DFT results

tetragonal Pt8Ge(411) slab [I4/mmm] by r²SCAN → surface energy 1.7 J/m2
monoclinic barium bismuthate [C2/m] by r²SCAN+rVV10 → shear modulus 44 GPa, Young's modulus 119 GPa
orthorhombic PtNiW [Pnma] by r²SCAN → magnetic moment 0.0 μB/atom
orthorhombic La3As2S(103) slab [Immm] by r²SCAN → surface energy 0.6 J/m2
LiMg4RhF12 [Cmm2] by HSE06 → calculated band gap 3.3 eV
orthorhombic RuSc3Br4(101) slab [Pnma] by r²SCAN+rVV10 → work function 4.3 eV
monoclinic Pt7Sc16Ge8 [Pm] by r²SCAN → magnetic moment 0.0 μB/atom
Co4Sc3Cr2V3O16 [P2], (001) surface by r²SCAN → surface energy 1.3 J/m2
TiV5C3 [C2/m] by r²SCAN+rVV10 → magnetic moment 0.0 μB/atom
HgSe [P1], no spin by r²SCAN+rVV10 → volume 30 Å³/atom [measured: HgSe (F-43m): volume 27.98 Å³/atom (diffraction)]
monoclinic TiAlInGeO6 [C2] by r²SCAN → density 2.98 g/cm³, energy above competing phases 153 meV/atom, cohesive energy 5.57 eV/atom
orthorhombic BeMg9(010) slab [Pmmn] by r²SCAN (remark: on (010), next to Be and Mg) → energy of H2's fragments side by side in r2SCAN -0.43 eV